Compound & Space group & System & Method & Remark & Result & experiment \\
\hline
KNaLi2Be4Sb2P2 & Cm & - & r2SCAN & doubtful: the gap is so narrow that the bands may be inverted & hole eff. mass (directional harmonic avg.) 0.326 m_0 & - \\
Cs2Cu2TeSe & Pm & - & r2SCAN & - & volume per atom 40 A^3/atom & - \\
PbGe$_5$ & Imm2, No. 44 & - & SevenNet-0 (machine-learned potential) & - & volume per atom 27 A^3/atom & - \\
Mg$_2$PtO$_4$ & Cmmm, No. 65 & - & PBEsol & - & calculated minimum direct band gap 1.869 eV & - \\
CoMoF$_6$ & R$\bar{3}$, No. 148 & - & PBEsol & not the ground state & bulk modulus B$_0$ 27 GPa & - \\
YSi$_2$NbO$_8$ & I$\bar{4}$m2, No. 119 & - & PBEsol & - & n$_{avg}$ (long-wavelength limit, mean over directions) 2.122; birefringence (n$_e$ − n$_o$) 0.089 & - \\
Ga$_4$N$_3$P & P3m1, No. 156 & - & r2SCAN & - & volume per atom 13 A^3/atom & - \\
RaSe & Fm-3m & on the lattice of RaTe & PBEsol & - & ε(0) 26 & - \\
CdZn$_3$S$_2$Se$_2$ & Pm, No. 6 & - & PET-MAD-S 1.6 (machine-learned potential) & - & volume per atom 23 A^3/atom & - \\
Ta$_3$Mo$_4$ & R$\bar{3}$m, No. 166 & - & LDA & doubtful: it includes the strain energy of another functional's geometry & ΔE$_f$ -0.2 eV/atom & - \\
Cu$_2$NiZrO$_4$ & P2/m, No. 10 & - & PET-OMat-S (machine-learned potential) & without LO-TO splitting & highest-frequency Γ mode without LO–TO splitting 687 cm^-1 & - \\
KGaGeSe$_4$ & I$\bar{4}$, No. 82 & - & HSE06 & - & ΔE$_f$ -0.7 eV/atom & - \\
CdAlAsTe & R3m, No. 160 & - & r2SCAN & - & calculated band-gap energy 0.8 eV & - \\
AlCu & Cmcm & on the lattice of SnCu & r2SCAN & - & average DOS within approximately ±0.2 eV of the Fermi level 0.421 states/eV per atom; Fermi-surface average of v$_F$ 10.22 10⁵ m/s; isotropically averaged Drude plasma energy 9.032 eV; directionally averaged resistivity–mean free path product 7.172 10⁻¹⁶ Ω m² & - \\
Na2CuAsS4 & I-42m & - & r2SCAN & - & electron effective mass 0.53 m_0 & - \\
BaO & F$\bar{4}$3m, No. 216 & - & LDA & - & ε(0) 9 & BaO (Fm-3m): static permittivity 31.1 (two-terminal capacitance at 1 MHz) \\